Computed values

According to PBEsol, MgBaF4 [#36] has a volume per atom of 14.5 Å^3/atom. As measured, it has a volume of 14.47 Å³/atom (150 K, diffraction). At the PBEsol level, VPO5 [P4/nmm] shows a volume per atom of 11.7 Å^3/atom. Experimentally, VPO5 (Pnma) has a volume of 11.87 Å³/atom (diffraction). According to r2SCAN, Bi2In3La [#15] has a volume per atom of 29.5 Å^3/atom. At the SevenNet-l3i5 (machine-learned potential) level, CuZnO2 [#123] shows a volume per atom of 9.8 Å^3/atom. According to PET-OMAD-S (machine-learned potential), MgHgS2 [Cm] has a volume per atom of 21.6 Å^3/atom. According to r2SCAN, FePt2Au [P4/mmm] has a volume per atom of 15.3 Å^3/atom. At the PBEsol level, GaNa4I5 [#12] shows a volume per atom of 33.1 Å^3/atom. At the r2SCAN level, rock-salt SnAs [Fm-3m] shows a volume per atom of 23.8 Å^3/atom.